DFT results

MgSc3O (Pm-3m) | DFT (r2SCAN) | unit cell dimension a: 4.479 Å | ρ: 3.237 g/cm3 | nearest-neighbor distance averaged over all atoms: 2.425 Å | minimum first-shell coordination distance d_min of Sc: 2.240 Å | longest Sc bond length in the first coordination shell: 2.240 Å
SSe3Ta4Ti4 (I4mm) | r2SCAN+D3(BJ) | unit cell dimension a: 4.706 Å | c lattice constant: 19.33 Å | ρ: 9.187 g/cm3 | nearest-neighbor distance averaged over all atoms: 2.597 Å
LaPdSiZn2 (Imm2) | DFT (r2SCAN) | unit cell dimension a: 4.265 Å | lattice constant b: 4.336 Å | c lattice constant: 10.17 Å | ρ: 7.133 g/cm3 | nearest-neighbor distance averaged over all atoms: 2.615 Å
CCsFO3Pb (P-6m2), (0001)-plane biaxial strain: +0.5% | hybrid DFT (HSE06) | unit cell dimension a: 5.470 Å | c lattice constant: 4.985 Å | ρ: 5.388 g/cm3 | nearest-neighbor distance averaged over all atoms: 1.891 Å | minimum first-shell coordination distance d_min of C: 1.283 Å | longest C bond length in the first coordination shell: 1.283 Å; vs expt.: unstrained CCsFO3Pb (P-6m2): a = 5.389, c = 5.107 Å
Sr2WO5 (C2/c), +1.2% biaxial strain in the (001) plane | hybrid DFT (HSE06) | unit cell dimension a: 11.51 Å | lattice constant b: 5.769 Å | c lattice constant: 7.701 Å | ρ: 6.076 g/cm3 | nearest-neighbor distance averaged over all atoms: 2.056 Å | minimum first-shell coordination distance d_min of W: 1.906 Å
InSc8 (I4/mmm) | DFT (r2SCAN) | unit cell dimension a: 9.837 Å | c lattice constant: 4.519 Å | ρ: 3.603 g/cm3 | nearest-neighbor distance averaged over all atoms: 3.211 Å | average bond length from Sc to its 12 closest atoms: 3.254 Å
Cd2Zn5O7 (R3m) | DFT (r2SCAN) | unit cell dimension a: 3.292 Å | c lattice constant: 57.89 Å | ρ: 6.085 g/cm3 | nearest-neighbor distance averaged over all atoms: 2.000 Å
BaSe4SrTi (P2_1/m) | hybrid DFT (HSE06) | unit cell dimension a: 7.126 Å | lattice constant b: 7.067 Å | c lattice constant: 8.963 Å | ρ: 4.558 g/cm3 | nearest-neighbor distance averaged over all atoms: 2.606 Å | conventional unit-cell parameter β: 108.1 °
Au2CdSe2SiTe2 (C2) | DFT (PBEsol) | unit cell dimension a: 12.55 Å | lattice constant b: 5.999 Å | c lattice constant: 6.257 Å | ρ: 7.554 g/cm3 | nearest-neighbor distance averaged over all atoms: 2.491 Å | conventional unit-cell parameter β: 117.8 °
CsRb2InBr3Cl (Pm), -0.8% biaxial strain in the (001) plane | DFT (r2SCAN) | unit cell dimension a: 8.314 Å | lattice constant b: 4.855 Å | c lattice constant: 8.513 Å | ρ: 3.536 g/cm3 | nearest-neighbor distance averaged over all atoms: 3.312 Å | minimum first-shell coordination distance d_min of Cl: 3.234 Å
Cd2In2S8Zn3 (F222), (001)-plane biaxial strain: -1.2% | hybrid DFT (HSE06) | unit cell dimension a: 10.90 Å | lattice constant b: 11.06 Å | c lattice constant: 11.55 Å | ρ: 4.329 g/cm3 | nearest-neighbor distance averaged over all atoms: 2.370 Å | minimum first-shell coordination distance d_min of Zn: 2.305 Å
Cs4RbCuO2Se (P4/mmm) | DFT (r2SCAN) | unit cell dimension a: 5.898 Å | c lattice constant: 9.099 Å | ρ: 4.153 g/cm3 | nearest-neighbor distance averaged over all atoms: 2.645 Å